{"compound": "ordered K0.5Na0.5Au", "space_group": "P4/mmm, #123", "system": "(110) surface plane, slab thickness = 5.3 Å", "method": "DFT-PBE", "N(E) within ~0.2 eV of EF [states/eV per atom]": 0.188}
{"compound": "inverse Heusler Mn2RuSi", "space_group": "F-43m, #216", "system": "(110) surface plane, slab thickness = 4.1 Å", "method": "DFT (LDA)", "work function φ [eV]": 4.35}
{"compound": "Ni3 Sn4", "space_group": "C2/m, #12", "system": "(110) surface plane, slab thickness = 3.9 Å", "method": "DFT-r2SCAN", "remark": "doubtful: it includes the strain energy of another functional's geometry", "surface energy γ [J/m^2]": 1.17}
{"compound": "rhombohedral LaGaO3", "system": "(11-20) surface plane, slab thickness = 11.1 Å", "method": "PBEsol+D3", "calculated minimum direct band gap [eV]": 2.744, "measured": "bulk LaGaO3 (Pnma): band gap 4.4 eV"}
{"compound": "fluorite CdF2", "method": "HSE06@PBE", "calculated minimum direct band gap [eV]": 5.501, "measured": "smallest direct gap 8.4 eV"}
{"compound": "Co1 Ni1 Si4", "space_group": "Pmmn, #59", "system": "(100) surface plane, slab thickness = 5.7 Å", "method": "DFT-PBEsol", "N(E) within ~0.2 eV of EF [states/eV per atom]": 0.496}
{"compound": "Cu1 Ga1 S2", "space_group": "P3m1, #156", "system": "(11-20) surface plane, slab thickness = 3.7 Å", "method": "DFT-PBEsol", "extent of the slab's atomic coordinates along the surface normal [Å]": 2.564}
{"compound": "Mo1 Ni1 Ru1", "space_group": "C2/m, #12", "method": "MACE-MPA-0 (machine-learned potential)", "compression modulus [GPa]": 227}
{"compound": "Ag1 Au1 Mg2", "space_group": "P4/mmm, #123", "method": "DFT-PBEsol", "D_calc [g/cc]": 8.430, "mean nearest-neighbor separation [Å]": 2.828, "mean bond length at the Au site for 8-fold coordination [Å]": 2.828, "mean bond length at the Ag site for 8-fold coordination [Å]": 2.828}
{"compound": "Al4 C5 Hf1 Zr1", "space_group": "R3m, #160", "system": "neutral point defect V_C (site 1 of 5), relative to the pure elements, supercell of 33 atoms", "method": "DFT-PBEsol", "formation energy [eV]": 0.78}
{"compound": "I2 Mg1 O2 Sn1", "space_group": "Pmm2, #25", "system": "2D slab, thickness 1 layer", "method": "PBE+D3(BJ)", "energy of cleavage [J/m^2]": 0.39}
{"compound": "B3 AlAs", "system": "(110) surface plane, slab thickness = 8.0 Å", "method": "DFT-PBE", "ionisation energy [eV]": 5.36, "measured": "AlAs (F-43m): ionisation energy 6 eV"}